Computed values

Formula; Space group; Case; Method; Remark; Result; experiment
Zr2PdAl3; R-3m; Ta substituting for Zr, 1 in 8; r2SCAN meta-GGA; -; substitutional energy 0.81 eV; -
(010)-oriented BaPtAuBiSb surface; P21/m; 7.2 Å slab; r2SCAN+D3(BJ)+SOC; doubtful; electronic DOS in a window of about ±0.2 eV centered on the Fermi energy 0.577 states/eV per atom; -
Sr2Rh2Ga3; C2/m; nickel substituting for rhodium, 1 out of 8; r2SCAN+rVV10; -; substitutional energy 0.81 eV; -
Sr4PtAg; P4/mmm; cadmium substituting for silver, 1 out of 4; DFT-LDA; -; electronic DOS in a window of about ±0.4 eV centered on the Fermi energy 0.592 states/eV per atom; -
scheelite-type BaWO4; I41/a; rubidium substituting for barium, 1 out of 4; DFT (PBEsol); -; "total spin moment per cell 1 μB; highest spin magnetic moment among all atomic sites 0.078 μB"; -
(010)-oriented BiAlTe3 surface; P21/m; 16.6 Å slab; r2SCAN meta-GGA; -; ionisation energy 5.36 eV; -
Sc5HfZn6; Cmmm; (010) surface, 20.9 Å film; HSE06 hybrid DFT; -; vacuum work function 3.86 eV; -
YSI; Pmmn; two-dimensional (2D) nanosheet, 1L; HISS; -; calculated bandgap energy 4.24 eV; -
Mg2Cr2Fe4B7C; C2/m; far pair; r2SCAN meta-GGA; doubtful: it includes the strain energy of another functional's geometry; defect–defect interaction energy (negative if attractive) 0.245 eV; -
La4Cu2O; I4/mmm; (100) surface, 9.8 Å film; r2SCAN meta-GGA; -; surface energy per unit area 0.87 J m-2; -
(110)-oriented AgCu2 surface; I4/mmm; 5.7 Å slab; DFT (PBEsol); -; surface energy per unit area 1.43 J m-2; -
LiInSi2O6 clinopyroxene; -; lead substituting for indium, 1 out of 4; r2SCAN+rVV10; -; "total spin moment per cell 1 μB; highest spin magnetic moment among all atomic sites 0.204 μB"; -
wolframite NiWO4; -; -; HSE06 hybrid DFT; not the ground state; "calculated maximum bandgap in the neighbourhood of the Fermi energy 3.611 eV; calculated energy separation between the highest filled and lowest empty states 3.611 eV; highest spin magnetic moment among all atomic sites 1.757 μB"; optical gap = 3.0 eV (from a Tauc plot that assumes an indirect gap, at room temperature, by optical absorption, on a platelet of compacted powder), ordered moment = 2.25 μB (single crystal, for Ni, single-crystal neutron diffraction)
RhSn2; I4/mcm; -; DFT (PBEsol); -; formation energy per atom -0.46 eV/atom; -
TaCoSi; F-43m; zirconium substituting for tantalum, 1 out of 8; rVV10; -; substitutional energy 0.20 eV; -
ordered Si0.5Ge0.3125Sn0.1875; P1; neutral silicon vacancy (site 6 of 8), 32-atom supercell; DFT (PBEsol); -; electronic DOS in a window of about ±0.4 eV centered on the Fermi energy 0.187 states/eV per atom; -
Sn11Si; C2; -; r2SCAN+rVV10; doubtful: it includes the strain energy of another functional's geometry; formation energy per atom 0.11 eV/atom; -
ZrSOI2; P-1; -; DFT-LDA; doubtful: it includes the strain energy of another functional's geometry; mixing energy relative to ZrS2I2 and ZrO2I2 in the P-1 structure -68.86 meV per atom; -
TiPd2Zn; I4/mmm; zirconium substituting for titanium, 1 out of 8; r2SCAN+rVV10; -; substitutional energy -0.11 eV; -
(100)-oriented Cd2ZnSeTe2 surface; Cmc21; 19.8 Å slab; DFT-LDA; -; calculated bandgap energy 0.98 eV; -
HfTi2AlN; Cmcm; neutral boron interstitial, 30-atom cell, μi = μi(pure element); PET-OMat-S (machine-learned potential); -; formation energy 0.68 eV; -
AgTlO2; R-3m; -; r2SCAN meta-GGA; -; "unit-cell parameter a 3.427 angstrom; lattice parameter c 19.20 angstrom"; a = 3.568, c = 18.818 Å (3-layer polytype, powder)
(110)-oriented MgLa2Y surface; P4mm; 5.2 Å slab; r2SCAN+D3(BJ); -; electronic DOS in a window of about ±0.2 eV centered on the Fermi energy 1.536 states/eV per atom; -
WMo8; I4/mmm; neutral tungsten-on-molybdenum antisite defect (next to 8 Mo), 27-atom supercell; DFT-LDA; -; electronic DOS in a window of about ±0.4 eV centered on the Fermi energy 0.643 states/eV per atom; -
Cs2SnBrI3; Immm; neutral iodine vacancy (2-fold site), 35-atom supercell; r2SCAN meta-GGA; doubtful: a label or description may not fit the structure that was computed; "calculated maximum bandgap in the neighbourhood of the Fermi energy 1.264 eV; calculated energy separation between the highest filled and lowest empty states 0.000 eV"; -
ZnBi2O4; C2/m; -; HSE06 hybrid DFT; -; calculated bandgap energy 3.11 eV; -
CsHPtF6; C2; neutral fluorine vacancy (site 3 of 3), 36-atom cell, μi = μi(pure element); HSE06 hybrid DFT; doubtful: it includes the strain energy of another functional's geometry; formation energy 2.27 eV; -
Cd3Zn2S2Te3; Imm2; -; DFT (PBEsol); -; average volume per atom 27.5 Å³/atom; -
(110)-oriented MgAg2TeSe4 surface; Imma; 13.9 Å slab; r2SCAN meta-GGA; doubtful: it includes the strain energy of another functional's geometry; surface energy per unit area 0.28 J m-2; -
(001)-oriented ErMnO3 surface; Pnma; 5.2 Å slab; TASK; -; calculated bandgap energy 1.16 eV; bulk ErMnO3 (hexagonal, P63cm): band gap = 1.6 eV (approximate value)
(11-20)-oriented Si4CGe3 surface; P3m1; 7.4 Å slab; r2SCAN meta-GGA; -; ionisation energy 5.08 eV; -
Ta3Mo2; R-3m; Zr substituting for Ta (next to 7 Mo and 7 Ta), 1 in 21; DFT (PBEsol); -; substitutional energy 0.54 eV; -